Within LDA+U, the sodium cobalt fluoride NaCoF4 in Cmmm, No. 65 (-1.5% biaxial strain in the (001) plane) is found to have a largest on-site spin moment of 3.213 Bohr magnetons.
Within MACE-MPA-0 (machine-learned potential), Ga7P6As in Imm2, No. 44 (+1% uniaxial strain along [100]) is found to have a cell volume per atom of 21 Å³/atom.
Ge2Si9C in P3m1, No. 156 was studied in GFN1-xTB (tight binding), where its density of electronic states g(E) within roughly 0.4 eV on either side of the Fermi level equals 0.154 states/eV per atom.
Within GGA-PBEsol, ZnSn5SSe5 in Pm, No. 6 is found to have a harmonic mean of the directional hole effective masses of 0.626 m_0.
Within GGA-PBE, the tantalum niobium oxide TaNbO5 in Pmc21, No. 26 (-0.75% uniaxial strain along [010]) is found to have an a-axis lattice constant of 3.596 Å, a cell length b of 5.714 Å, a cell length c of 12.10 Å, a mass density of 4.728 g cm⁻³, an average nearest-neighbor distance of 1.864 Å and a shortest Ta–neighbor distance in the first coordination shell of 1.820 Å.
Within GGA-PBE, Zn2MgS2Se in P3m1, No. 156 is found to have a calculated Eg of 1.7 eV.
Within PBE+D3(BJ), the titanium sulfide TiS3 in P21/m, No. 11 is found to have a Hill shear modulus of 28.24 GPa, a Hill-averaged Young's modulus of 70.50 GPa and a Poisson's ratio νH in the Hill approximation of 0.248.
Within MACE-MPA-0 (machine-learned potential), TiMn2 in P63/mmc (+2.4% biaxial strain in the (0001) plane, other dimensions held) is found to have an E_strain of 17.32 meV atom⁻¹ and a mean in-plane stress (negative in compression) of 8.713 GPa.
Within GGA-PBEsol, the titanium vanadium silicide Ti3VSi4 in Pmmm, No. 47 (+1.2% uniaxial strain along [100]) (remark: doubtful) is found to have an E_strain of 0.994 meV atom⁻¹.
Within PET-OMAD-S (machine-learned potential), HfZrO4 in Pc (-2.4% biaxial strain in the (001) plane, other dimensions held) is found to have an E_strain of 18.63 meV atom⁻¹ and a mean in-plane stress (negative in compression) of -11.42 GPa.
Within SevenNet-0 (machine-learned potential), ordered NaTa0.5Nb0.5Se3 in R3, No. 146 is found to have an elastic stiffness coefficient c11 of 54.61 GPa, an elastic stiffness coefficient c12 of 39.35 GPa, an elastic stiffness coefficient c13 of 28.78 GPa, an elastic stiffness coefficient c33 of 50.19 GPa and an elastic stiffness coefficient c44 of -9.35 GPa.
the indium sulfide InS in P63/mmc, No. 194 was studied in PET-OMat-S (machine-learned potential), where its ΔEf equals -0.3 eV per atom. In experiments on InS (Pnnm), the formation enthalpy is -133.9 kJ/mol (298 K).
Zn2GeSe3 in P3m1 was studied in GW (G0W0@PBE), where its calculated minimum direct energy gap equals 1.805 eV.
CdCsClI2 in Pmmm, No. 47 (-1% biaxial strain in the (010) plane) was studied in HSE06@PBE, where its calculated minimum direct energy gap equals 2.518 eV.
ordered TaAs0.5P0.5 in Imm2, No. 44 was studied in GGA-PBEsol, where its θD from the mean sound velocity equals 402.9 K.
the strontium aluminum zirconium oxide SrAl2ZrO6 in P4/mmm, No. 123 was studied in GGA-PBEsol, where its cell volume per atom equals 10 Å³/atom.
the gold bismuth fluoride AuBiF4 in Cmmm, No. 65 was studied in PBE+D3(BJ), where its electron effective mass equals 0.66 m_0.
Within DFT-LDA, ordered Ga0.5In0.5Sb in P3m1, No. 156 (+2% biaxial strain in the (0001) plane) is found to have an out-of-plane strain normal to (0001) of -0.949 %.
Within GGA-PBEsol, ordered Hg0.5Zn0.5S0.5Se0.5 in P3m1, No. 156 (+1.6% biaxial strain in the (0001) plane) (remark: without LO-TO splitting) is found to have a highest phonon wavenumber at q = 0 (without LO–TO splitting) of 304 1/cm.
Within PBE+D3(BJ), Bi5SbSe4Te5 in Cm (-2.4% biaxial strain in the (001) plane) is found to have a calculated Eg of 0.3 eV.
ordered AlTe0.25Se0.25S0.5 in P3m1, No. 156 (P3m1 order with 0% unlike pairs) was studied in PBE+D3(BJ), where its ΔEf equals -0.6 eV per atom.
SrCeO3 in P3m1 (+2.4% biaxial strain in the (0001) plane, other dimensions held) was studied in B3LYP, where its calculated minimum direct energy gap equals 3.562 eV.
A sheet of In2SeS (+2% biaxial strain in its plane) was studied in LAK (remark: doubtful), where its valence band maximum below the vacuum level equals 6.5 eV.
Within SevenNet-l3i5 (machine-learned potential), the Fe-Co-Pd-Ni compound FeCoPdNi in Pmmm, No. 47 is found to have a Hill shear modulus of 67.26 GPa and a Hill-averaged Young's modulus of 177.3 GPa.
BaTiO3 in Amm2 (+3% uniaxial strain along [100]) was studied in GLLB-SC, where its harmonic mean of the directional hole effective masses equals 1.465 m_0.
the titanium tin selenide TiSn3Se8 in P2/m, No. 10 (+2.25% biaxial strain in the (100) plane) was studied in r²SCAN+D3(BJ), where its cell volume per atom equals 26 Å³/atom.
A sheet of HfS2 was studied in rSCAN, where its EA equals 5.1 eV.
the nickel oxide NiO in P42/mmc, No. 131 was studied in GGA-PBEsol, where its lowest optical phonon frequency at Γ (imaginary shown as negative) equals 216.1 1/cm.
Within PET-MAD-S 1.6 (machine-learned potential), ordered Hg0.5Zn0.5S0.5Te0.5 in R3m, No. 160 (at 6 GPa) is found to have a cell volume per atom of 25 Å³/atom.
the lanthanum yttrium aluminum oxide LaYAl2O6 in I-42m, No. 121 was studied in HSE06@PBE, where its calculated Eg equals 5.5 eV.
Within MACE-MPA-0 (machine-learned potential), WN in F-43m is found to have a cell volume per atom of 12 Å³/atom. In experiments on WN (P-6m2), the volume is 10.23 Å³/atom (diffraction).
Ag4SrPSb in R3m, No. 160 was studied in PET-OMat-S (machine-learned potential), where its ΔEf equals -0.3 eV per atom.